Computed values

formula & space group & case & method & remark & result & observed \\
\hline
Pr$_2$Al$_2$Ge (praseodymium aluminum germanide) & Cmcm & - & r²SCAN & 4f moments left out; the magnetic order is undecided & largest local moment 0.17 μ_B; magnetisation μ$_{0M}$ 0.05 T; magnitude of the spin polarization at the Fermi level 9 %; energy of the lowest non-ferromagnetic order relative to the ferromagnetic state 3 meV per magnetic atom & - \\
Ru2MnSn & Fm-3m & - & r²SCAN & - & largest local moment 3.63 μ_B; magnetisation μ$_{0M}$ 0.00 T; magnitude of the spin polarization at the Fermi level 0.00 %; energy of the lowest non-ferromagnetic order relative to the ferromagnetic state -108 meV per magnetic atom & ordered moment = 3.4 μB (for Mn, 15 K, neutron powder diffraction) \\
Ni$_3$AlO$_6$ (nickel aluminum oxide) & P$\bar{3}$m1 & - & r²SCAN & with most of the surface rearranged & elongation of the equilibrium crystal shape 1; Wulff-averaged surface energy 0.901 J/m^2; nanoparticle formation energy (size 5 nm) -1.498 eV atom⁻¹; sphericity of the Wulff shape 0.85 & - \\
CoZr$_6$Cl$_{15}$ (cobalt zirconium chloride) & Im$\bar{3}$m & start: r²SCAN & GW (G0W0@r²SCAN) & - & computed band gap 2.40 eV & - \\
Pr2Rh5Sn4 & Fmmm & - & r²SCAN & - & formation energy per atom -0.64 eV atom⁻¹ & - \\
Ag-Au-Al compound Ag$_5$Au$_2$Al & Pbam & (041) facet & the study of adsorption in HSE06 (starting from r²SCAN's structures) & - & ΔE_H* (HSE06) -0.02 eV; ΔE_Cl* (HSE06) -1.05 eV; difference in adsorption energies (H minus Cl) at the HSE06 level 1.03 eV & - \\
Ta$_3$O$_2$ (tantalum oxide) & P4/mmm & - & r²SCAN & - & magnetization M 0.00 μB per atom & - \\
SrAl$_2$As$_2$ (strontium aluminum arsenide) & P6$_3$/mmc & - & r²SCAN & - & density 3.91 g/cc; E$_{compound}$ − E$_{competing}$ phases 48 meV atom⁻¹; energy of cohesion 3.76 eV atom⁻¹ & - \\